DFT results

When Hf2In2C (No. 166) is calculated with r²SCAN, the modulus of rigidity (G) is 59.4 GPa, the Young's modulus is 151 GPa, the Poisson ratio is 0.27, the density ρ is 10.2 g/cm³, the inverse volume compressibility is 111 GPa and the universal anisotropy factor A_U is 1.5.

We ran r²SCAN on CsK2TcO4 (No. 121) and found that its modulus of rigidity (G) is 6.8 GPa, its Young's modulus is 19.0 GPa, its Poisson ratio is 0.40, its density ρ is 3.68 g/cm³, its inverse volume compressibility is 31.3 GPa and its universal anisotropy factor A_U is 11.

When Y2Fe2Ir3B4 (No. 69) is calculated with r²SCAN, the modulus of rigidity (G) is 75.2 GPa, the Young's modulus is 200 GPa, the Poisson ratio is 0.33, the density ρ is 10.2 g/cm³, the inverse volume compressibility is 197 GPa and the universal anisotropy factor A_U is 1.2.

We ran r²SCAN on Ca8Fe3N8 (No. 12) and found that its modulus of rigidity (G) is 48.4 GPa, its Young's modulus is 122 GPa, its Poisson ratio is 0.26, its density ρ is 3.32 g/cm³, its inverse volume compressibility is 81.7 GPa and its universal anisotropy factor A_U is 0.18.

When ScCuAgIn (No. 216) is calculated with r²SCAN, the modulus of rigidity (G) is 36.4 GPa, the Young's modulus is 97.5 GPa, the Poisson ratio is 0.34, the density ρ is 7.77 g/cm³, the inverse volume compressibility is 101 GPa and the universal anisotropy factor A_U is 3.2.

When C12H14CoF2N2O8 (No. 12) is calculated with r²SCAN+rVV10, the modulus of rigidity (G) is 7.9 GPa, the Young's modulus is 21.3 GPa, the Poisson ratio is 0.35, the density ρ is 1.92 g/cm³, the inverse volume compressibility is 21.1 GPa and the universal anisotropy factor A_U is 8.3.

As measured, Cu2CoSnS4 (I-42m) has a Young's modulus of 58.9 GPa (polycrystal, 97% dense, from ultrasonic speeds of sound), a Poisson's ratio of 0.31 (stannite, ceramic, 300 K, ultrasonic) and a density of 4.56 g/cm³ (tetragonal, calculated from lattice parameters, X-ray). When stannite CCoTS is calculated with r²SCAN, the modulus of rigidity (G) is 32.6 GPa, the Young's modulus is 85.9 GPa, the Poisson ratio is 0.32, the density ρ is 4.63 g/cm³, the inverse volume compressibility is 77.7 GPa and the universal anisotropy factor A_U is 0.93.

We ran r²SCAN on Cu2NiTi3S8 (No. 166) and found that its modulus of rigidity (G) is 38.5 GPa, its Young's modulus is 102 GPa, its Poisson ratio is 0.32, its density ρ is 3.96 g/cm³, its inverse volume compressibility is 96.7 GPa and its universal anisotropy factor A_U is 0.36.

We ran r²SCAN on Ba7Ga(BO3)6 (No. 148) and found that its modulus of rigidity (G) is 27.1 GPa, its Young's modulus is 71.8 GPa, its Poisson ratio is 0.33, its density ρ is 4.89 g/cm³, its inverse volume compressibility is 66.7 GPa and its universal anisotropy factor A_U is 0.18.

When SrMgNiF6 (No. 163) is calculated with r²SCAN+U, the modulus of rigidity (G) is 30.9 GPa, the Young's modulus is 81.7 GPa, the Poisson ratio is 0.32, the density ρ is 3.82 g/cm³, the inverse volume compressibility is 75.2 GPa and the universal anisotropy factor A_U is 1.0.

When YGaGe2 (No. 123) is calculated with r²SCAN, the modulus of rigidity (G) is 34.6 GPa, the Young's modulus is 90.5 GPa, the Poisson ratio is 0.31, the density ρ is 6.43 g/cm³, the inverse volume compressibility is 78.3 GPa and the universal anisotropy factor A_U is 0.36.

When YNbRu2 (P4/mmm) is calculated with r²SCAN, the modulus of rigidity (G) is 69.2 GPa, the Young's modulus is 183 GPa, the Poisson ratio is 0.32, the density ρ is 9.04 g/cm³, the inverse volume compressibility is 167 GPa and the universal anisotropy factor A_U is 0.29.

We ran r²SCAN on Y4Rh3Si (No. 25) and found that its modulus of rigidity (G) is 23.7 GPa, its Young's modulus is 65.6 GPa, its Poisson ratio is 0.38, its density ρ is 6.67 g/cm³, its inverse volume compressibility is 94.9 GPa and its universal anisotropy factor A_U is 4.7.

Experimentally, NbN0.75 (alloy, tetragonal, I4/mmm) has a density of 8.32 g/cm³ (300 K, 42.9 at.% N). We ran r²SCAN on gamma-Nb4N3 and found that its modulus of rigidity (G) is 156 GPa, its Young's modulus is 398 GPa, its Poisson ratio is 0.28, its density ρ is 8.25 g/cm³, its inverse volume compressibility is 301 GPa and its universal anisotropy factor A_U is 0.80.

When ZrTi3As2P2 (No. 156) is calculated with r²SCAN, the modulus of rigidity (G) is 88.3 GPa, the Young's modulus is 218 GPa, the Poisson ratio is 0.23, the density ρ is 5.44 g/cm³, the inverse volume compressibility is 135 GPa and the universal anisotropy factor A_U is 0.50.

Measurements on CaMgSi2O6 (C2/c) find a shear modulus of 67 GPa (pyroxene, 300 K), a Young's modulus of 170 GPa (diopside, sintered bioceramic), a Poisson's ratio of 0.26 (diopside), a density of 3.275 g/cm³ (diopside, single crystal, at 1 atm) and a bulk modulus of 113 GPa (clinopyroxene, 298 K, adiabatic). We ran r²SCAN on diopside (CaMgSi2O6) (C2/c) and found that its modulus of rigidity (G) is 73.6 GPa, its Young's modulus is 182 GPa, its Poisson ratio is 0.24, its density ρ is 3.27 g/cm³, its inverse volume compressibility is 112 GPa and its universal anisotropy factor A_U is 0.36.

We ran r²SCAN on Ca2Pt2Ga3Ge (No. 8) and found that its modulus of rigidity (G) is 41.4 GPa, its Young's modulus is 105 GPa, its Poisson ratio is 0.27, its density ρ is 8.28 g/cm³, its inverse volume compressibility is 69.6 GPa and its universal anisotropy factor A_U is 1.1.

When Rb2LiDyBr6 (No. 225) is calculated with r²SCAN+rVV10, the modulus of rigidity (G) is 12.4 GPa, the Young's modulus is 31.4 GPa, the Poisson ratio is 0.27, the density ρ is 4.27 g/cm³, the inverse volume compressibility is 22.8 GPa and the universal anisotropy factor A_U is 0.02.

In the lab, LiTaO3 (R3c) shows a Young's modulus of 200 GPa (approximate value) and a bulk modulus of 124.6 GPa (single crystal, 298 K, constant E, Reuss value from measured single-crystal elastic constants). In the lab, LiTaO3 (trigonal, R3c) shows a shear modulus of 92.02 GPa (298 K, Hill average of measured adiabatic single-crystal elastic constants), a Poisson's ratio of 0.207 (298 K, Hill average of measured adiabatic single-crystal elastic constants) and a density of 7.45 g/cm³ (single crystal, 298 K). We ran r²SCAN on paraelectric lithium metatantalate and found that its modulus of rigidity (G) is 112 GPa, its Young's modulus is 273 GPa, its Poisson ratio is 0.22, its density ρ is 7.39 g/cm³, its inverse volume compressibility is 165 GPa and its universal anisotropy factor A_U is 0.44.

We ran r²SCAN on CaGe (No. 63) and found that its modulus of rigidity (G) is 38.4 GPa, its Young's modulus is 92.0 GPa, its Poisson ratio is 0.20, its density ρ is 3.79 g/cm³, its inverse volume compressibility is 50.3 GPa and its universal anisotropy factor A_U is 0.15.

We ran r²SCAN on DyPdGa (Pnma) and found that its modulus of rigidity (G) is 26.4 GPa, its Young's modulus is 73.0 GPa, its Poisson ratio is 0.38, its density ρ is 9.67 g/cm³, its inverse volume compressibility is 104 GPa and its universal anisotropy factor A_U is 1.5.

We ran r²SCAN+U on Sr2La2CuMnO8 (No. 12) and found that its modulus of rigidity (G) is 77.0 GPa, its Young's modulus is 196 GPa, its Poisson ratio is 0.27, its density ρ is 6.26 g/cm³, its inverse volume compressibility is 143 GPa and its universal anisotropy factor A_U is 0.08.

We ran r²SCAN on ordered Cu3Ga0.75Al0.25 (No. 123) and found that its modulus of rigidity (G) is 47.1 GPa, its Young's modulus is 128 GPa, its Poisson ratio is 0.36, its density ρ is 8.55 g/cm³, its inverse volume compressibility is 150 GPa and its universal anisotropy factor A_U is 3.6.

When HfTiMnIn (No. 99) is calculated with r²SCAN, the modulus of rigidity (G) is 49.5 GPa, the Young's modulus is 126 GPa, the Poisson ratio is 0.28, the density ρ is 9.07 g/cm³, the inverse volume compressibility is 93.1 GPa and the universal anisotropy factor A_U is 0.26.

When Ca2Pt3CuAl4 (P-4m2) is calculated with r²SCAN, the modulus of rigidity (G) is 22.5 GPa, the Young's modulus is 63.1 GPa, the Poisson ratio is 0.40, the density ρ is 7.51 g/cm³, the inverse volume compressibility is 104 GPa and the universal anisotropy factor A_U is 0.42.

We ran r²SCAN+rVV10 on Ba5RhBi2 (Pbam) and found that its modulus of rigidity (G) is 15.7 GPa, its Young's modulus is 39.8 GPa, its Poisson ratio is 0.27, its density ρ is 6.33 g/cm³, its inverse volume compressibility is 27.7 GPa and its universal anisotropy factor A_U is 0.45.

When GaNbO4 (C2/m) is calculated with r²SCAN, the modulus of rigidity (G) is 67.3 GPa, the Young's modulus is 180 GPa, the Poisson ratio is 0.34, the density ρ is 5.04 g/cm³, the inverse volume compressibility is 188 GPa and the universal anisotropy factor A_U is 0.35.

We ran r²SCAN on La8PtAg2 (No. 12) and found that its modulus of rigidity (G) is 14.3 GPa, its Young's modulus is 38.2 GPa, its Poisson ratio is 0.34, its density ρ is 7.36 g/cm³, its inverse volume compressibility is 39.3 GPa and its universal anisotropy factor A_U is 0.71.

When Ni12Ga3As (No. 123) is calculated with r²SCAN, the modulus of rigidity (G) is 97.3 GPa, the Young's modulus is 252 GPa, the Poisson ratio is 0.29, the density ρ is 9.25 g/cm³, the inverse volume compressibility is 204 GPa and the universal anisotropy factor A_U is 0.44.

When Hf3Zr3NbN8 (No. 166) is calculated with r²SCAN, the modulus of rigidity (G) is 168 GPa, the Young's modulus is 411 GPa, the Poisson ratio is 0.22, the density ρ is 9.17 g/cm³, the inverse volume compressibility is 246 GPa and the universal anisotropy factor A_U is 0.13.

When Cu2Al6O5(BO3)4 (No. 8) is calculated with r²SCAN, the modulus of rigidity (G) is 79.4 GPa, the Young's modulus is 199 GPa, the Poisson ratio is 0.25, the density ρ is 3.16 g/cm³, the inverse volume compressibility is 134 GPa and the universal anisotropy factor A_U is 0.56.

We ran r²SCAN on kyawthuite (bismuth antimonate) and found that its modulus of rigidity (G) is 64.2 GPa, its Young's modulus is 164 GPa, its Poisson ratio is 0.28, its density ρ is 8.11 g/cm³, its inverse volume compressibility is 120 GPa and its universal anisotropy factor A_U is 0.52.